First-principles data

## PbSnGe$_{2}$Si$_{16}$ [Pm], (001) plane strained biaxially by +3%
DFT-PBE results
length of lattice vector a: 7.035 Å
unit-cell parameter b: 4.123 Å
cell parameter along the c axis: 16.24 Å
volumetric mass density: 3.276 g cm⁻³
mean nearest-neighbour distance: 2.407 Å
shortest Ge–X distance (X in the first shell): 2.433 Å

## CuO [P42/mmc], +4.5% biaxial strain in the (100) plane
DFT-PBEsol results
V/N: 11.3 Å³/atom
lab value: unstrained CuO (C2/c): volume = 10.11 Å³/atom (diffraction)

## SnTi$_{2}$SrBa$_{2}$O$_{9}$ [Cmmm]
DFT-PBE results
volumetric mass density: 5.997 g cm⁻³
mean nearest-neighbour distance: 2.161 Å
length of lattice vector a: 5.736 Å
cell parameter along the c axis: 4.057 Å

## IrNi [P4/mmm]
DFT-r2SCAN results
D(E) averaged from about 0.2 eV below to about 0.2 eV above E$_{F}$: 1.097 states/eV per atom
average electron speed at the Fermi level: 4.251 10⁵ m/s
G$_{VRH}$: 141.3 GPa
Hill-averaged Young's modulus: 366.3 GPa
elastic stiffness constant C$_{11}$: 487.5 GPa
elastic stiffness constant C$_{12}$: 198.9 GPa

## Ta2O5 [I4/mmm]
HSE06@PBE results
calculated E$_{gap}$: 3.47 eV
lab value: Ta2O5 (phase not stated): band gap = 3.9 eV

## ZrSSe [P3m1]
GW (G0W0@PBE) results
calculated direct gap E$_{g}$,dir: 2.034 eV

## Nb$_{2}$ZrHf$_{2}$N$_{5}$ [R$\bar{3}$m], (0001) plane strained biaxially by +2%
DFT-PBE results
strain along the (0001) plane normal: -2.222 %

## rock-salt TiN [Fm-3m]
AM05 results
remark: without LO-TO splitting
top zone-centre optical mode: 536 cm⁻¹

## Ga$_{3}$LuO$_{6}$ [Cm]
DFT-PBE results
remark: doubtful
calculated direct gap E$_{g}$,dir: 2.209 eV

## PbCdSe2 [R-3m], at 1 GPa
DFT-PBEsol results
V/N: 24.9 Å³/atom

## SrKCO$_{3}$F [P$\bar{6}$m2], uniaxial [0001] strain of +1.5%
DFT (LDA) results
calculated E$_{gap}$: 4.15 eV
lab value: unstrained SrKCO3F (P-6m2): optical gap = 6.36 eV (single crystal, UV transmission cut-off wavelength)

## SnSi$_{3}$C$_{2}$Ge$_{2}$ [Pmm2], (001) plane strained biaxially by +2.4%
DFT-r2SCAN results
remark: doubtful
energy relative to the unstrained structure: 2.317 meV per atom

## Ba$_{3}$AsPO$_{8}$ [R3m], uniaxial [0001] strain of +4.5%
PBEsol+D3 results
electron effective mass m*: 0.48 m0

## Tl$_{3}$BrI$_{2}$ [P4/mmm]
DFT (LDA) results
heat of formation: -0.91 eV atom⁻¹

## GaAl2Sb2As [Imm2]
DFT-PBE results
remark: without LO-TO splitting
top zone-centre optical mode: 335 cm⁻¹

## Zr$_{2}$SrBaO$_{6}$ [P4/mmm], uniaxial ε_[001] = +2.4%, ε$_{⊥}$ = 0
DFT-r2SCAN results
energy relative to the unstrained structure: 7.598 meV per atom
tension-positive uniaxial stress: 7.014 GPa